We ran PBE on cubic strontium titanate and found that its unit-cell edge length a is 3.938 Å, its calculated density is 4.988 g/cm³ and its mean nearest-neighbour distance is 2.132 Å. In the lab, it shows a = 3.92 Å (perovskite, cubic perovskite cell) and a density of 5.13 g/cm³ (specific gravity).
We ran PBE on Sr2ZrTiO6 (space group I4/m) (+0.75% biaxial strain in the (001) plane) and found that its unit-cell edge length a is 5.730 Å, its lattice parameter c is 8.124 Å, its calculated density is 5.109 g/cm³, its mean nearest-neighbour distance is 2.129 Å, its minimum first-shell distance around Zr is 2.090 Å and its maximum first-shell bond length around zirconium is 2.109 Å.
When Fe6Ge4Si2Tm (space group Cmcm, #63) is calculated with PBE, the unit-cell edge length a is 8.100 Å, the b is 17.28 Å and the lattice parameter c is 5.001 Å.
We ran LDA on CuAu-ordered AsGa2P (space group P-4m2, #115) and found that its unit-cell edge length a is 3.890 Å, its lattice parameter c is 5.502 Å, its calculated density is 4.892 g/cm³ and its mean nearest-neighbour distance is 2.369 Å.
We ran PBE+U on Rb3PtMnO4 (space group Cmcm) and found that its unit-cell edge length a is 6.449 Å, its b is 10.02 Å and its lattice parameter c is 11.30 Å.
We ran PBEsol on kyawthuite (bismuth antimonate) (space group C2/c, #15) and found that its unit-cell edge length a is 11.99 Å, its b is 4.948 Å, its lattice parameter c is 5.495 Å, its calculated density is 8.364 g/cm³, its mean nearest-neighbour distance is 2.022 Å and its conventional unit cell angle β is 106.0 deg. Measurements on it find b = 4.889 Å (powder XRD, on the paper's own axes).
We ran PBEsol on Mn2Ta (space group P6_3/mmc, #194) and found that its unit-cell edge length a is 4.747 Å, its lattice parameter c is 7.792 Å, its calculated density is 12.70 g/cm³, its mean nearest-neighbour distance is 2.475 Å, its minimum first-shell distance around Mn is 2.298 Å and its maximum first-shell bond length around manganese is 2.449 Å. In the lab, it shows a = 4.852, c = 7.911 Å (MgZn2 type (C14)).
We ran PBEsol on C4MoSi2W (space group P3m1, #156) (under biaxial strain of +1% in the (0001) plane) and found that its unit-cell edge length a is 3.122 Å, its lattice parameter c is 10.95 Å, its calculated density is 6.898 g/cm³, its mean nearest-neighbour distance is 1.924 Å, its minimum first-shell distance around W is 2.009 Å and its maximum first-shell bond length around tungsten is 2.097 Å.
We ran PBE on BrCuHgS (space group Pmma, #51) (under biaxial strain of +3% in the (100) plane) and found that its unit-cell edge length a is 9.718 Å, its b is 4.257 Å, its lattice parameter c is 9.924 Å, its calculated density is 6.084 g/cm³, its mean nearest-neighbour distance is 2.432 Å and its minimum first-shell distance around Cu is 2.315 Å. In experiments on BrCuHgS (Pmma), a = 10.009, b = 4.138, c = 9.184 Å (diffraction, on the paper's own axes). In experiments on unstrained BrCuHgS (orthorhombic), the density is 6.57 g/cm³ (298 K, experimental density).
We ran PBE on ilmenite nickel titanate (under biaxial strain of +1.2% in the (0001) plane) and found that its unit-cell edge length a is 5.126 Å, its lattice parameter c is 13.68 Å, its calculated density is 4.947 g/cm³, its mean nearest-neighbour distance is 1.929 Å, its minimum first-shell distance around O is 1.894 Å and its maximum first-shell bond length around oxygen is 2.128 Å. In the lab, unstrained NiTiO3 (hexagonal, R-3) shows a density of 5 g/cm³ (298 K). In the lab, unstrained NiTiO3 (ilmenite, R-3) shows a = 5.044, c = 13.819 Å.
We ran PBE on NbO8Ti3 (space group P2/m, #10) and found that its unit-cell edge length a is 4.707 Å, its b is 2.978 Å, its lattice parameter c is 9.416 Å, its calculated density is 4.586 g/cm³, its mean nearest-neighbour distance is 1.982 Å and its conventional unit cell angle β is 90.58 deg.
We ran PBEsol on Co3Pd (space group Imm2, #44) (-1% uniaxial strain parallel to [100]) and found that its unit-cell edge length a is 2.543 Å, its b is 8.209 Å, its lattice parameter c is 4.410 Å, its calculated density is 10.22 g/cm³, its mean nearest-neighbour distance is 2.482 Å and its minimum first-shell distance around Pd is 2.511 Å.
We ran r2SCAN on monoclinic tungsten diphosphide (P = 1.5 GPa) and found that its unit-cell edge length a is 8.461 Å, its b is 3.181 Å, its lattice parameter c is 7.461 Å, its calculated density is 9.321 g/cm³, its mean nearest-neighbour distance is 2.378 Å and its minimum first-shell distance around P is 2.177 Å. Experiment gives WP2 (alpha, monoclinic OsGe2-type, C2/m) a = 8.49, b = 3.162, c = 7.456 Å (single crystal, single-crystal X-ray diffraction, on the paper's own axes). Experiment gives WP2 (α, C2/m) at ambient pressure a density of 9.3 g/cm³.
When IrPtAl2 (space group P4/mmm) is calculated with PBE, the unit-cell edge length a is 2.898 Å, the lattice parameter c is 6.805 Å, the calculated density is 12.82 g/cm³, the mean nearest-neighbour distance is 2.639 Å, the minimum first-shell distance around Al is 2.614 Å and the maximum first-shell bond length around aluminum is 2.898 Å.
We ran PBE on B3Co17Sc2 (space group R-3m, #166) and found that its unit-cell edge length a is 8.446 Å and its lattice parameter c is 12.27 Å.
When monoclinic zirconia (space group P2_1/c, #14) (under biaxial strain of +0.75% in the (001) plane) is calculated with PBE, the unit-cell edge length a is 5.215 Å, the b is 5.267 Å, the lattice parameter c is 5.333 Å, the calculated density is 5.674 g/cm³, the mean nearest-neighbour distance is 2.100 Å and the minimum first-shell distance around O is 2.065 Å. In experiments on ZrO2 (P21/c), a = 5.147, b = 5.204, c = 5.313 Å (X-ray powder diffraction, on the paper's own axes). In experiments on unstrained ZrO2 (monoclinic, P21/c), the density is 5.65 g/cm³.
We ran PBEsol on InLi3O2 (space group Cmme, #67) and found that its unit-cell edge length a is 5.920 Å, its b is 7.516 Å, its lattice parameter c is 7.452 Å, its calculated density is 3.358 g/cm³ and its mean nearest-neighbour distance is 1.930 Å.
We ran PBE on B2MgO6Sr2 (space group C2/m, #12) (under biaxial strain of -0.75% in the (010) plane) and found that its unit-cell edge length a is 9.057 Å, its b is 5.207 Å, its lattice parameter c is 6.149 Å, its calculated density is 4.143 g/cm³, its mean nearest-neighbour distance is 1.670 Å and its minimum first-shell distance around O is 1.380 Å. Experiment gives B2MgO6Sr2 (C2/m) a = 9.046, b = 5.158, c = 6.103 Å (single crystal, 113 K, single-crystal X-ray diffraction, on the paper's own axes).
When L10 iron palladium (P = 10 GPa) is calculated with PBEsol, the unit-cell edge length a is 2.630 Å, the lattice parameter c is 3.652 Å, the calculated density is 10.67 g/cm³ and the mean nearest-neighbour distance is 2.606 Å. Experiment gives FePd (L1_0, P4/mmm) at ambient pressure a = 2.73, c = 3.73 Å (small primitive tetragonal cell).
We ran PBEsol on AgBrClCu (space group P3m1, #156) and found that its unit-cell edge length a is 3.972 Å, its lattice parameter c is 6.829 Å, its calculated density is 5.103 g/cm³ and its mean nearest-neighbour distance is 2.381 Å.
When FeNi (space group P-6m2, #187) is calculated with PBEsol, the unit-cell edge length a is 2.479 Å, the lattice parameter c is 4.070 Å, the calculated density is 8.781 g/cm³, the mean nearest-neighbour distance is 2.479 Å, the minimum first-shell distance around Fe is 2.479 Å and the maximum first-shell bond length around iron is 2.488 Å. Experimentally, FeNi (tetrataenite, P4/mmm) has a density of 8.28 g/cm³.
We ran PBEsol on Al2In4N5P (space group Cm, #8) and found that its unit-cell edge length a is 18.30 Å, its b is 3.411 Å, its lattice parameter c is 5.778 Å, its calculated density is 5.657 g/cm³, its mean nearest-neighbour distance is 2.070 Å and its conventional unit cell angle β is 91.78 deg.
When WRu3O8 (space group Pmmm) is calculated with r2SCAN, the unit-cell edge length a is 3.070 Å, the b is 6.442 Å, the lattice parameter c is 6.506 Å, the calculated density is 7.938 g/cm³, the mean nearest-neighbour distance is 1.954 Å and the minimum first-shell distance around Ru is 1.960 Å.
We ran PBE on SeTe2Zn3 (space group P3m1, #156) and found that its unit-cell edge length a is 4.273 Å, its lattice parameter c is 10.45 Å, its calculated density is 5.331 g/cm³ and its mean nearest-neighbour distance is 2.578 Å.